Calculations on zincblende GaN in F-43m (temperature: 300, grain: 20) with r2SCAN meta-GGA yield a LTC in the direction of easiest heat flow at 300 K from the phonon Boltzmann equation at the r2SCAN level of 223.97 W/m-K, a κ_L (avg., isotopically pure, 300 K, r2SCAN-BTE) of 322.46 W/m-K, a four-phonon scattering fraction for heat-carrying modes at 300 K from the Boltzmann transport equation with r2SCAN of 5.9 %, a phonon mean free path at 50% cumulative lattice thermal conductivity at 300 K (BTE, r2SCAN) of 289.4 nm, a lattice thermal conductivity along the a axis at 300 K from the Boltzmann transport equation with r2SCAN of 223.97 W/m-K and a lattice thermal conductivity along the b axis at 300 K (BTE, r2SCAN) of 223.97 W/m-K. Experimentally, GaN (wurtzite, P63mc) has a thermal conductivity of 215 W/(m K) (in the basal plane, low defect density, natural isotopes).
Calculations on half-Heusler HfNiSi (temperature: 300) with r2SCAN meta-GGA yield a LTC in the direction of easiest heat flow at 300 K from the phonon Boltzmann equation at the r2SCAN level of 29.96 W/m-K, a κ_L (avg., isotopically pure, 300 K, r2SCAN-BTE) of 30.42 W/m-K, a four-phonon scattering fraction for heat-carrying modes at 300 K from the Boltzmann transport equation with r2SCAN of 3.5 %, a phonon mean free path at 50% cumulative lattice thermal conductivity at 300 K (BTE, r2SCAN) of 462.2 nm, a lattice thermal conductivity along the a axis at 300 K from the Boltzmann transport equation with r2SCAN of 29.96 W/m-K and a lattice thermal conductivity along the b axis at 300 K (BTE, r2SCAN) of 29.96 W/m-K.
Calculations on ZrSnO4 in Pca21 with r2SCAN meta-GGA yield a LTC in the direction of easiest heat flow at 300 K from the phonon Boltzmann equation at the r2SCAN level of 10.30 W/m-K.
With r2SCAN+rVV10, we obtain for Ag3Cd3Ga11Te20 in R3 a LTC in the direction of easiest heat flow at 300 K from the phonon Boltzmann equation at the r2SCAN level of 0.62 W/m-K.
With r2SCAN meta-GGA, we obtain for Mg30CdZnO32 in P4/mmm a LTC in the direction of easiest heat flow at 300 K from the phonon Boltzmann equation at the r2SCAN level of 21.59 W/m-K.
Calculations on 3C-AlN (temperature: 300) with r2SCAN meta-GGA yield a LTC in the direction of easiest heat flow at 300 K from the phonon Boltzmann equation at the r2SCAN level of 312.86 W/m-K, a κ_L (avg., isotopically pure, 300 K, r2SCAN-BTE) of 313.18 W/m-K, a four-phonon scattering fraction for heat-carrying modes at 300 K from the Boltzmann transport equation with r2SCAN of 2.0 %, a phonon mean free path at 50% cumulative lattice thermal conductivity at 300 K (BTE, r2SCAN) of 170.0 nm, a lattice thermal conductivity along the a axis at 300 K from the Boltzmann transport equation with r2SCAN of 312.86 W/m-K and a lattice thermal conductivity along the b axis at 300 K (BTE, r2SCAN) of 312.86 W/m-K. Experimentally, AlN (P63mc) has a thermal conductivity of 285 W/(m K) (295 K).
With r2SCAN meta-GGA, we obtain for GdYH2O2 in P-4m2 (temperature: 300) (remark: without scattering by spins) a LTC in the direction of easiest heat flow at 300 K from the phonon Boltzmann equation at the r2SCAN level of 24.96 W/m-K, a κ_L (avg., isotopically pure, 300 K, r2SCAN-BTE) of 24.12 W/m-K, a lattice thermal conductivity along the a axis at 300 K from the Boltzmann transport equation with r2SCAN of 24.96 W/m-K, a lattice thermal conductivity along the b axis at 300 K (BTE, r2SCAN) of 24.96 W/m-K and a r2SCAN BTE lattice thermal conductivity along c at 300 K of 21.61 W/m-K.
Calculations on ZnAlAsSe in R3m (temperature: 300) with r2SCAN+rVV10 yield a LTC in the direction of easiest heat flow at 300 K from the phonon Boltzmann equation at the r2SCAN level of 20.32 W/m-K, a κ_L (avg., isotopically pure, 300 K, r2SCAN-BTE) of 20.16 W/m-K, a four-phonon scattering fraction for heat-carrying modes at 300 K from the Boltzmann transport equation with r2SCAN of 13.5 %, a phonon mean free path at 50% cumulative lattice thermal conductivity at 300 K (BTE, r2SCAN) of 91.8 nm, a lattice thermal conductivity along the a axis at 300 K from the Boltzmann transport equation with r2SCAN of 20.32 W/m-K and a lattice thermal conductivity along the b axis at 300 K (BTE, r2SCAN) of 20.32 W/m-K.
With r2SCAN+rVV10, we obtain for Ga2Te5 in C2/m (temperature: 300) a LTC in the direction of easiest heat flow at 300 K from the phonon Boltzmann equation at the r2SCAN level of 6.10 W/m-K, a κ_L (avg., isotopically pure, 300 K, r2SCAN-BTE) of 2.89 W/m-K, a four-phonon scattering fraction for heat-carrying modes at 300 K from the Boltzmann transport equation with r2SCAN of 10.6 %, a phonon mean free path at 50% cumulative lattice thermal conductivity at 300 K (BTE, r2SCAN) of 24.5 nm, a lattice thermal conductivity along the a axis at 300 K from the Boltzmann transport equation with r2SCAN of 1.61 W/m-K and a lattice thermal conductivity along the b axis at 300 K (BTE, r2SCAN) of 6.10 W/m-K.
With r2SCAN meta-GGA, we obtain for reidite (ZrSiO4) in I41/a (temperature: 300) a LTC in the direction of easiest heat flow at 300 K from the phonon Boltzmann equation at the r2SCAN level of 18.45 W/m-K, a κ_L (avg., isotopically pure, 300 K, r2SCAN-BTE) of 16.73 W/m-K, a four-phonon scattering fraction for heat-carrying modes at 300 K from the Boltzmann transport equation with r2SCAN of 2.0 %, a phonon mean free path at 50% cumulative lattice thermal conductivity at 300 K (BTE, r2SCAN) of 54.5 nm, a lattice thermal conductivity along the a axis at 300 K from the Boltzmann transport equation with r2SCAN of 18.45 W/m-K and a lattice thermal conductivity along the b axis at 300 K (BTE, r2SCAN) of 18.45 W/m-K. As measured, ZrSiO4 (zircon, I41/amd) has a thermal conductivity of 4.01 W/(m K) (single crystal, in the basal plane, 318.7 K, natural crystal with some impurity).
Calculations on Cs2KSc(BO3)2 in P21 (temperature: 300) with r2SCAN meta-GGA yield a LTC in the direction of easiest heat flow at 300 K from the phonon Boltzmann equation at the r2SCAN level of 0.80 W/m-K, a κ_L (avg., isotopically pure, 300 K, r2SCAN-BTE) of 0.74 W/m-K, a four-phonon scattering fraction for heat-carrying modes at 300 K from the Boltzmann transport equation with r2SCAN of 20.9 %, a phonon mean free path at 50% cumulative lattice thermal conductivity at 300 K (BTE, r2SCAN) of 16.2 nm, a lattice thermal conductivity along the a axis at 300 K from the Boltzmann transport equation with r2SCAN of 0.79 W/m-K and a lattice thermal conductivity along the b axis at 300 K (BTE, r2SCAN) of 0.79 W/m-K.
Calculations on La6AgIn3Se14 in P3 (temperature: 300) with r2SCAN meta-GGA yield a LTC in the direction of easiest heat flow at 300 K from the phonon Boltzmann equation at the r2SCAN level of 0.61 W/m-K, a κ_L (avg., isotopically pure, 300 K, r2SCAN-BTE) of 0.55 W/m-K, a four-phonon scattering fraction for heat-carrying modes at 300 K from the Boltzmann transport equation with r2SCAN of 14.0 %, a phonon mean free path at 50% cumulative lattice thermal conductivity at 300 K (BTE, r2SCAN) of 21.3 nm, a lattice thermal conductivity along the a axis at 300 K from the Boltzmann transport equation with r2SCAN of 0.51 W/m-K and a lattice thermal conductivity along the b axis at 300 K (BTE, r2SCAN) of 0.51 W/m-K.
With r2SCAN meta-GGA, we obtain for RaTe in Fm-3m (temperature: 300) a LTC in the direction of easiest heat flow at 300 K from the phonon Boltzmann equation at the r2SCAN level of 5.09 W/m-K, a κ_L (avg., isotopically pure, 300 K, r2SCAN-BTE) of 5.11 W/m-K, a four-phonon scattering fraction for heat-carrying modes at 300 K from the Boltzmann transport equation with r2SCAN of 17.6 %, a phonon mean free path at 50% cumulative lattice thermal conductivity at 300 K (BTE, r2SCAN) of 35.0 nm, a lattice thermal conductivity along the a axis at 300 K from the Boltzmann transport equation with r2SCAN of 5.09 W/m-K and a lattice thermal conductivity along the b axis at 300 K (BTE, r2SCAN) of 5.09 W/m-K.
Calculations on Al2CTe in I-42d with r2SCAN meta-GGA yield a LTC in the direction of easiest heat flow at 300 K from the phonon Boltzmann equation at the r2SCAN level of 22.65 W/m-K.
With r2SCAN meta-GGA, we obtain for Ag2InGaO4 in P-3m1 a LTC in the direction of easiest heat flow at 300 K from the phonon Boltzmann equation at the r2SCAN level of 17.82 W/m-K and a fraction of bulk lattice thermal conductivity retained at a grain size of 50 nm at 300 K (r2SCAN) of 50 %.
Calculations on Lu2WO6 in P2/c (temperature: 300) with r2SCAN meta-GGA yield a LTC in the direction of easiest heat flow at 300 K from the phonon Boltzmann equation at the r2SCAN level of 5.75 W/m-K, a κ_L (avg., isotopically pure, 300 K, r2SCAN-BTE) of 5.24 W/m-K, a four-phonon scattering fraction for heat-carrying modes at 300 K from the Boltzmann transport equation with r2SCAN of 4.5 %, a phonon mean free path at 50% cumulative lattice thermal conductivity at 300 K (BTE, r2SCAN) of 59.2 nm, a lattice thermal conductivity along the a axis at 300 K from the Boltzmann transport equation with r2SCAN of 4.97 W/m-K and a lattice thermal conductivity along the b axis at 300 K (BTE, r2SCAN) of 5.75 W/m-K.
With r2SCAN meta-GGA, we obtain for MgCd2As2 in Ibca (temperature: 300) a LTC in the direction of easiest heat flow at 300 K from the phonon Boltzmann equation at the r2SCAN level of 0.91 W/m-K, a κ_L (avg., isotopically pure, 300 K, r2SCAN-BTE) of 0.86 W/m-K, a four-phonon scattering fraction for heat-carrying modes at 300 K from the Boltzmann transport equation with r2SCAN of 16.6 %, a phonon mean free path at 50% cumulative lattice thermal conductivity at 300 K (BTE, r2SCAN) of 48.1 nm, a lattice thermal conductivity along the a axis at 300 K from the Boltzmann transport equation with r2SCAN of 0.91 W/m-K and a lattice thermal conductivity along the b axis at 300 K (BTE, r2SCAN) of 0.86 W/m-K.
With r2SCAN meta-GGA, we obtain for LiGaGe2N4 in Pmn21 a LTC in the direction of easiest heat flow at 300 K from the phonon Boltzmann equation at the r2SCAN level of 75.02 W/m-K and a κ_L(isotopically pure)/κ_L(natural) − 1 (r2SCAN, 300 K) of 10.9 %.
Calculations on MgZnSiO4 in Pnma (temperature: 300) with r2SCAN meta-GGA yield a LTC in the direction of easiest heat flow at 300 K from the phonon Boltzmann equation at the r2SCAN level of 5.44 W/m-K, a κ_L (avg., isotopically pure, 300 K, r2SCAN-BTE) of 4.35 W/m-K, a four-phonon scattering fraction for heat-carrying modes at 300 K from the Boltzmann transport equation with r2SCAN of 11.0 %, a phonon mean free path at 50% cumulative lattice thermal conductivity at 300 K (BTE, r2SCAN) of 25.0 nm, a lattice thermal conductivity along the a axis at 300 K from the Boltzmann transport equation with r2SCAN of 2.71 W/m-K and a lattice thermal conductivity along the b axis at 300 K (BTE, r2SCAN) of 4.60 W/m-K.
Calculations on CdAl2SiN4 in Pmn21 (temperature: 300) with r2SCAN+rVV10 yield a LTC in the direction of easiest heat flow at 300 K from the phonon Boltzmann equation at the r2SCAN level of 61.42 W/m-K, a κ_L (avg., isotopically pure, 300 K, r2SCAN-BTE) of 55.72 W/m-K, a four-phonon scattering fraction for heat-carrying modes at 300 K from the Boltzmann transport equation with r2SCAN of 3.2 %, a phonon mean free path at 50% cumulative lattice thermal conductivity at 300 K (BTE, r2SCAN) of 801.6 nm, a lattice thermal conductivity along the a axis at 300 K from the Boltzmann transport equation with r2SCAN of 54.74 W/m-K and a lattice thermal conductivity along the b axis at 300 K (BTE, r2SCAN) of 46.51 W/m-K.
With r2SCAN meta-GGA, we obtain for KSnSb in R3m (temperature: 300) a LTC in the direction of easiest heat flow at 300 K from the phonon Boltzmann equation at the r2SCAN level of 3.07 W/m-K, a κ_L (avg., isotopically pure, 300 K, r2SCAN-BTE) of 2.57 W/m-K, a four-phonon scattering fraction for heat-carrying modes at 300 K from the Boltzmann transport equation with r2SCAN of 13.9 %, a phonon mean free path at 50% cumulative lattice thermal conductivity at 300 K (BTE, r2SCAN) of 29.2 nm, a lattice thermal conductivity along the a axis at 300 K from the Boltzmann transport equation with r2SCAN of 3.07 W/m-K and a lattice thermal conductivity along the b axis at 300 K (BTE, r2SCAN) of 3.07 W/m-K.
Calculations on NaBiTeSe in R3m (temperature: 300) with r2SCAN+rVV10 yield a LTC in the direction of easiest heat flow at 300 K from the phonon Boltzmann equation at the r2SCAN level of 1.55 W/m-K, a κ_L (avg., isotopically pure, 300 K, r2SCAN-BTE) of 1.33 W/m-K, a four-phonon scattering fraction for heat-carrying modes at 300 K from the Boltzmann transport equation with r2SCAN of 10.6 %, a phonon mean free path at 50% cumulative lattice thermal conductivity at 300 K (BTE, r2SCAN) of 9.6 nm, a lattice thermal conductivity along the a axis at 300 K from the Boltzmann transport equation with r2SCAN of 1.55 W/m-K and a lattice thermal conductivity along the b axis at 300 K (BTE, r2SCAN) of 1.55 W/m-K.
Calculations on YGe2Si6O in R-3m with r2SCAN meta-GGA yield a LTC in the direction of easiest heat flow at 300 K from the phonon Boltzmann equation at the r2SCAN level of 32.28 W/m-K.
With r2SCAN meta-GGA, we obtain for BeTa2SiO8 in I-4m2 (temperature: 300) a LTC in the direction of easiest heat flow at 300 K from the phonon Boltzmann equation at the r2SCAN level of 15.03 W/m-K, a κ_L (avg., isotopically pure, 300 K, r2SCAN-BTE) of 14.20 W/m-K, a four-phonon scattering fraction for heat-carrying modes at 300 K from the Boltzmann transport equation with r2SCAN of 4.0 %, a phonon mean free path at 50% cumulative lattice thermal conductivity at 300 K (BTE, r2SCAN) of 56.9 nm, a lattice thermal conductivity along the a axis at 300 K from the Boltzmann transport equation with r2SCAN of 15.03 W/m-K and a lattice thermal conductivity along the b axis at 300 K (BTE, r2SCAN) of 15.03 W/m-K.